First-principles data

When MgHgZn₂Se₄ (No. 82) is calculated with PET-MAD-S 1.6+D3(BJ) (machine-learned potential), the volume is 24.8 Å³ per atom.
When AgInSn (No. 216) is calculated with GGA-PBEsol, the volume is 24.1 Å³ per atom.
When AgAlO₂ (No. 194) is calculated with r²SCAN, the volume is 11.0 Å³ per atom. When it is measured, the volume is 11.09 Å³/atom (diffraction).
We ran HSE on Cs₂UO₄ (No. 139) and found that its volume is 20.8 Å³ per atom.
We ran r²SCAN on Ga₂BiSb (No. 115) and found that its volume is 30.4 Å³ per atom.
We ran PET-OMat-S (machine-learned potential) on YScZnIn (P42/mmc) and found that its volume is 23.0 Å³ per atom.
We ran r²SCAN on In4Ga2ScAlO12 (P1) and found that its volume is 12.1 Å³ per atom.
We ran MACE-MPA-0 (machine-learned potential) on hexagonal ZrO (P-62m) and found that its volume is 13.1 Å³ per atom. Experiment gives ZrO (Fm-3m) a volume of 12.33 Å³/atom (diffraction).
When Pt₅SbSi (No. 123) is calculated with HSEsol, the volume is 15.6 Å³ per atom.
When CuSnSb (No. 156) is calculated with r2SCAN+rVV10, the volume is 22.7 Å³ per atom.
When Ta4Pt4Al3In (P-43m) is calculated with HSE, the volume is 18.6 Å³ per atom.
When V₄FeGe₃ (No. 140) is calculated with MACE-MPA-0 (machine-learned potential), the volume is 13.4 Å³ per atom.
When Zr₃Ti₃Ta₂N₂ (No. 69) is calculated with GGA-PBEsol, the volume is 15.8 Å³ per atom.
When orthorhombic AgGaSe₂ is calculated with r²SCAN, the volume is 25.0 Å³ per atom. Measurements on AgGaSe2 (I-42d) find a volume of 24.42 Å³/atom (diffraction).
We ran GGA-PBEsol on K₂PtI₄ (No. 123) and found that its volume is 41.0 Å³ per atom.
When MnFeCo2Ni6 (P21/m) is calculated with MEAM (force field), the volume is 11.2 Å³ per atom.
When SnS₂ (No. 227) is calculated with LAK, the volume is 24.1 Å³ per atom.
When Ti6Ga2C (Fm-3m) is calculated with GGA-PBEsol, the volume is 14.8 Å³ per atom.
When Ir₂AlInO₈ (No. 2) is calculated with r²SCAN, the volume is 10.8 Å³ per atom.
We ran GGA-PBEsol on SrPt₂In₃ (No. 63) and found that its volume is 21.9 Å³ per atom.
We ran PET-MAD-S 1.6 (machine-learned potential) on In₂Al₂NP₃ (No. 38) and found that its volume is 20.1 Å³ per atom.
When LaScPt₂Ge₂ (No. 12) is calculated with GGA-PBEsol, the volume is 19.4 Å³ per atom.
We ran PET-OMat-S (machine-learned potential) on InSnSe₃ (No. 2) and found that its volume is 30.1 Å³ per atom.
When HfTi2C3 (I4/mmm) is calculated with MACE-MPA-0 (machine-learned potential), the volume is 11.1 Å³ per atom.